First-principles data

Within PBEsol, Se<sub>2</sub>Zr (space group Pca2<sub>1</sub>) is found to have a calculated minimum vertical band gap of 0.721 eV. In the lab, Se2Zr (P-3m1) shows a smallest direct gap of 1.61 eV.
Within HSE06, a (010)-oriented Ag<sub>2</sub>CdGeSe<sub>3</sub>Te surface (space group Cm) (film thickness 8.4 Å) is found to have a calculated minimum vertical band gap of 1.862 eV.
Within PBEsol, a (100)-oriented ClCsF<sub>2</sub> surface (space group C2/m) (film thickness 12.5 Å) is found to have a calculated minimum vertical band gap of 3.745 eV.
AuClCsRb (space group R3m) was studied in vdW-DF-cx, where its calculated minimum vertical band gap equals 3.382 eV.
Within HSE06, Y2HfO5 (space group Cmcm) is found to have a calculated minimum vertical band gap of 5.960 eV.
Within HISS+SOC, a (010) surface slab of AlO<sub>3</sub>Sc (~8 Å thick, indexed on the ordered crystal's axes) is found to have a calculated minimum vertical band gap of 5.724 eV.
a (010)-oriented CdMgTe<sub>3</sub>Zn surface (space group Cm) (film thickness 4.5 Å) was studied in r2SCAN, where its calculated minimum vertical band gap equals 2.844 eV.
a (010)-oriented Al<sub>4</sub>As<sub>4</sub>GaP surface (space group Cm) (film thickness 4.0 Å) was studied in PBEsol, where its calculated minimum vertical band gap equals 1.887 eV.
ClSbSe (space group R-3m) was studied in HSE06+D3, where its calculated minimum vertical band gap equals 1.401 eV and its hole eff. mass (directional harmonic avg.) equals 1.333 m_e.
a (100)-oriented BiCaLi surface (space group Pnma) (film thickness 11.5 Å) was studied in HSE06, where its calculated minimum vertical band gap equals 0.898 eV.
Within HSE06, CuRhSnTi (space group F-43m) is found to have a calculated minimum vertical band gap of 1.567 eV and a hole eff. mass (directional harmonic avg.) of 0.598 m_e.
a (010)-oriented K<sub>2</sub>PbSSe surface (space group P2<sub>1</sub>/m) (film thickness 8.6 Å) was studied in HSE06, where its calculated minimum vertical band gap equals 2.675 eV.